DFT-HSE06 gives C incorporated on the Si sublattice (site 2 of 3) in TiSi3O8 (P3, #143) (1 of 9 replaced) a computed largest energy gap near the Fermi level of 6.047 eV and a computed HOMO-LUMO gap of 6.047 eV. DFT-HSE06 gives Pb incorporated on the Cu sublattice in SnCoCu2Se4 (I-42m, #121) (1 of 8 replaced) a computed largest energy gap near the Fermi level of 0.255 eV and a computed HOMO-LUMO gap of 0.000 eV. HISS gives ordered Sc0.25Ga0.5Al0.25N (Amm2, #38) a computed largest energy gap near the Fermi level of 4.632 eV and a computed HOMO-LUMO gap of 4.632 eV. DFT-HSE06 predicts that neutral H in an interstitial position in Ga2CdO4 (P-42m, #111) (calculated in a cell of 28 atoms) has a computed largest energy gap near the Fermi level of 2.789 eV and a computed HOMO-LUMO gap of 0.000 eV. Experimentally, undoped Ga2CdO4 (Fd-3m) has a band gap of 3.5 eV (powder, diffuse reflectance). r2SCAN+rVV10 predicts that neutral antisite Ti on the Mg sublattice in In3TiMg2S8 (R-3m, #166) (calculated in a cell of 28 atoms) has a computed largest energy gap near the Fermi level of 1.144 eV and a computed HOMO-LUMO gap of 0.000 eV. DFT-HSE06 gives a neutral Si interstitial in Mg2SiO4 (I-42d) (56-atom cell) a computed largest energy gap near the Fermi level of 3.312 eV and a computed HOMO-LUMO gap of 3.312 eV. Measurements on undoped Mg2SiO4 (forsterite, Pnma) find a band gap of 8.8 eV (298 K, approximate value). DFT-r2SCAN predicts that Al incorporated on the C sublattice in FeMgCs2C6N6 (Fm-3m, #225) (1 of 12 replaced) has a computed largest energy gap near the Fermi level of 2.328 eV and a computed HOMO-LUMO gap of 1.067 eV. DFT-r2SCAN gives Cl substituting for F (site 3 of 3) in TiGaF5 (C2/c) (1 in 20) a computed largest energy gap near the Fermi level of 1.591 eV and a computed HOMO-LUMO gap of 1.591 eV. DD-r2SCANH gives a neutral O vacancy (6-fold site) in Sr2AlBiO6 (I4/m) (30-atom cell) (remark: doubtful) a computed largest energy gap near the Fermi level of 1.645 eV. DFT-HSE06 predicts that Sb incorporated on the Bi sublattice in BiCsSe2 (R-3m, #166) (1 of 7 replaced) has a computed largest energy gap near the Fermi level of 1.331 eV and a computed HOMO-LUMO gap of 1.331 eV. evGW0@PBEsol gives Hf incorporated on the Hg sublattice in wurtz-stannite HgCu2SiS4 (1 of 4 replaced) a computed largest energy gap near the Fermi level of 1.099 eV and a computed HOMO-LUMO gap of 1.099 eV. DFT-HSE06 gives Al substituting for Cd (site 4 of 5) in Cd5S2Se3 (Cm) (1 in 15) a computed largest energy gap near the Fermi level of 1.206 eV and a computed HOMO-LUMO gap of 0.000 eV. mBEEF gives F incorporated on the O sublattice (5-fold site) in FeRb3O3 (C2/m, #12) (1 of 12 replaced) a computed largest energy gap near the Fermi level of 1.515 eV and a computed HOMO-LUMO gap of 1.515 eV. DFT-HSE06 gives SnBa2Te3 (P-1, #2) a computed largest energy gap near the Fermi level of 2.283 eV and a computed HOMO-LUMO gap of 2.283 eV. r2SCANh predicts that Ru substituting for W in ZnWO4 (P2/c) (1 in 4) (remark: doubtful) has a computed largest energy gap near the Fermi level of 1.329 eV. vdW-DF-cx predicts that Zn substituting for In in a sheet of InGaTe2 (1 in 9) has a computed largest energy gap near the Fermi level of 1.048 eV. MS0 predicts that Zr incorporated on the Ca sublattice in scheelite-type MoCaO4 (1 of 4 replaced) has a computed largest energy gap near the Fermi level of 2.610 eV and a computed HOMO-LUMO gap of 0.292 eV. When undoped MoCaO4 (I41/a) is measured, the band gap is 4.76 eV (single crystal, optical absorption edge). DFT-HSE06 gives a neutral Be-site vacancy in BeH2 (I-42d, #122) (calculated in a cell of 48 atoms) a computed largest energy gap near the Fermi level of 5.170 eV and a computed HOMO-LUMO gap of 5.170 eV. DFT-HSE06 gives Ga4BaO7 (C2/c, #15) a computed largest energy gap near the Fermi level of 4.248 eV and a computed HOMO-LUMO gap of 4.248 eV. DFT-HSE06 predicts that Ru substituting for Ir in NaBaIrH6 (F-43m) (1 in 4) (remark: doubtful: the run may have ended in a false, metastable or unconverged electronic or spin state) has a computed largest energy gap near the Fermi level of 2.462 eV and a computed HOMO-LUMO gap of 2.462 eV. GW (G0W0 from PBE) gives CsSrF3 (R-3c) a computed largest energy gap near the Fermi level of 9.568 eV and a computed HOMO-LUMO gap of 9.568 eV. r2SCAN0 gives Ga incorporated on the In sublattice (site 4 of 6) in In6NP3As2 (Cm, #8) (with 8.33% gallium) a computed largest energy gap near the Fermi level of 0.632 eV and a computed HOMO-LUMO gap of 0.632 eV. DFT-HSE06 gives a nanosheet of WO2Cl2 a computed largest energy gap near the Fermi level of 3.151 eV and a computed HOMO-LUMO gap of 3.151 eV. DFT-HSE06 predicts that CsNiCl3-type CdCsBr3 has a computed largest energy gap near the Fermi level of 4.158 eV and a computed HOMO-LUMO gap of 4.158 eV. Experimentally, it has an optical gap of 4.1 eV (experimental value quoted from earlier work). DFT-HSE06 predicts that Hf incorporated on the In sublattice (site 3 of 7) in ordered In0.875Al0.125P0.25Sb0.75 (Pm, #6) (1 of 14 replaced) has a computed largest energy gap near the Fermi level of 0.260 eV and a computed HOMO-LUMO gap of 0.000 eV. DFT-r2SCAN gives W incorporated on the Ca sublattice in K2NiF4-type Ca2SiO4 (1 of 10 replaced) a computed largest energy gap near the Fermi level of 2.470 eV. HSE12s gives neutral antisite Mg on the Zr sublattice in InRhZrMg (F-43m, #216) (calculated in a cell of 32 atoms) (remark: doubtful) a computed largest energy gap near the Fermi level of 0.344 eV and a total spin magnetic moment of the cell of 2 μB. DD-RSH-CAM gives As substituting for Cu in Cu2CdSiSe4 (Pmn21) (1 in 8) a computed largest energy gap near the Fermi level of 1.561 eV and a computed HOMO-LUMO gap of 1.561 eV. GW (G0W0 from PBEsol) gives In2S3 (P-1, #2) a computed largest energy gap near the Fermi level of 2.017 eV and a computed HOMO-LUMO gap of 2.017 eV. In the lab, In2S3 (beta, tetragonal, I41/amd) shows a band gap of 2.0 eV (single crystal, optical absorption). CAM-B3LYP predicts that ordered Ga0.5Al0.5As0.25Sb0.75 (Pmm2, #25) has a computed largest energy gap near the Fermi level of 3.094 eV and a computed HOMO-LUMO gap of 3.094 eV. DFT-r2SCAN predicts that a neutral O-site vacancy (site 1 of 4) in VMnP2O8F2 (P-1, #2) (calculated in a cell of 28 atoms) has a computed largest energy gap near the Fermi level of 0.785 eV and a computed HOMO-LUMO gap of 0.785 eV. DFT-HSE06 predicts that Pb incorporated on the Al sublattice (4-fold site) in Al2Ca2O5 (Fmmm, #69) (1 of 8 replaced) has a computed largest energy gap near the Fermi level of 2.902 eV, a computed HOMO-LUMO gap of 1.419 eV, a total spin magnetic moment of the cell of 1 μB and a largest local magnetic moment (spin contribution) of 0.228 μB.